Computed values

crystal  space group  case  method  remark  result  expt.
WO3  Pm-3m  -  LAK  -  average volume per atom 13.9 Å³/atom  WO3 (P21/c): volume = 13.24 Å³/atom (diffraction)
monoclinic InAl₂N₃  Cc  -1.5% biaxial strain in the (001) plane  GGA-PBEsol  -  distance from indium to the furthest atom in its first coordination sphere 2.148 angstrom; lattice strain perpendicular to the (001) planes 0.973 %  -
fluorite-type PtSn₂  Fm3̄m  -  LDA  -  VRH Poisson's ratio 0.387; longitudinal wave velocity of the polycrystalline aggregate 3.736 km s⁻¹; transverse wave speed cT in a polycrystalline solid 1.605 km s⁻¹; Debye temperature from elastic constants 192.5 K  -
rhombohedral RbAgBrI  R3m  -  PBE+D3(BJ)  -  CBM effective mass 0.27 mₑ  -
trigonal MoSiC₂  P3m1  -1.5% uniaxial strain along [0001]  r²SCAN  -  average Poisson strain 0.356 %  -
triclinic SnGe₅Si₁₀  P1  -2.4% uniaxial strain along [010]  GFN1-xTB (tight binding)  doubtful: the gap is so narrow that the bands may be crossed or inverted  calculated bandgap energy 0.09 eV  -
A-La₂O₃  -  -0.8% biaxial strain in the (0001) plane  GGA-PBEsol  -  strain energy Es 1.615 meV/atom; mean in-plane normal stress in the tension-positive convention -1.950 GPa  -
monoclinic In₃PAsSb  Cm  -  GGA-PBE  -  minimum distance from P to its nearest neighbors 2.591 angstrom; distance from phosphorus to the furthest atom in its first coordination sphere 2.641 angstrom  -
m-ZrO₂  -  at 8 GPa  GGA-PBEsol  -  average volume per atom 11.0 Å³/atom  ZrO2 (P21/c) at ambient pressure: volume = 11.88 Å³/atom (diffraction)
trigonal ZnGe₂SnTe₅  P3m1  -  rSCAN  -  N(E) within ~0.2 eV of EF 0.470 states/eV per atom  -
CsNaMnH6  F-43m  -  GGA-PBEsol  -  total magnetic moment per atom 0.33 μB/atom  -
orthorhombic BaSrTiPbO₆  Pmm2  +2.4% biaxial strain in the (001) plane  PBE+rVV10L  -  CBM effective mass 0.45 mₑ  -
hexagonal Fe₃TlSe₃  P6₃/m  -  PW91  -  total magnetic moment per atom 0.86 μB/atom  -
orthorhombic Co₃PdB₂  Fmm2  -  GGA-PBEsol  -  formation enthalpy -0.15 eV/atom  -
LaNbO4  I41/a  +2% biaxial strain in the (001) plane  HSE06@PBE  -  calculated bandgap energy 6.13 eV  unstrained LaNbO4 (monoclinic fergusonite, C2/c): band gap = 4.35 eV (powder, UV-vis diffuse reflectance)
rhombohedral CdMgC₂S₆  R3̄  -0.5% biaxial strain in the (0001) plane  r²SCAN  -  cell length a 5.910 angstrom; c 18.99 angstrom; ρ 3.062 g/cm^3; average nearest-neighbor distance 1.891 angstrom; minimum distance from Mg to its nearest neighbors 2.582 angstrom; distance from magnesium to the furthest atom in its first coordination sphere 2.582 angstrom  -
rhombohedral ZnCl₂  R3̄m  -  PBE+D3(BJ)  -  ρ 3.549 g/cm^3; average nearest-neighbor distance 2.469 angstrom; cell length a 3.554 angstrom; c 17.48 angstrom; average distance from the Zn site to its 6 nearest neighbors 2.469 angstrom  ZnCl2 (tetragonal): density = 2.91 g/cm³ (298 K)
bcc Fe  Im-3m  -  GGA-PBE  -  cell length a 2.834 angstrom; ρ 8.149 g/cm^3; average nearest-neighbor distance 2.454 angstrom  a = 2.87 Å (approximate), density = 7.86 g/cm³ (α (bcc))
cubic MgZn  Pm3̄m  -  AM05  -  average volume per atom 17.4 Å³/atom  -
TiNb  R-3m  -  GGA-PBE  -  calculated bandgap energy 0.00 eV  -
hexagonal B₂NAs  P6̄m2  -  MACE-MPA-0 (machine-learned potential)  doubtful: it includes the strain energy of another functional's geometry  formation enthalpy 0.66 eV/atom  -
hexagonal WMoS₄  P6̄m2  +1.5% biaxial strain in the (0001) plane  PET-OMAD-S+D3(BJ) (machine-learned potential)  -  strain energy Es 7.071 meV/atom; mean in-plane normal stress in the tension-positive convention 4.456 GPa  -
zinc-blende ZnS  F-43m  +1.5% uniaxial strain along [111]  HSE06@PBE  -  calculated bandgap energy 3.31 eV  ZnS (sphalerite, F-43m): band gap = 3.8 eV (p-type)
Ti6AlSiC4  P-6m2  -  GGA-PBEsol  -  formation enthalpy -0.88 eV/atom  -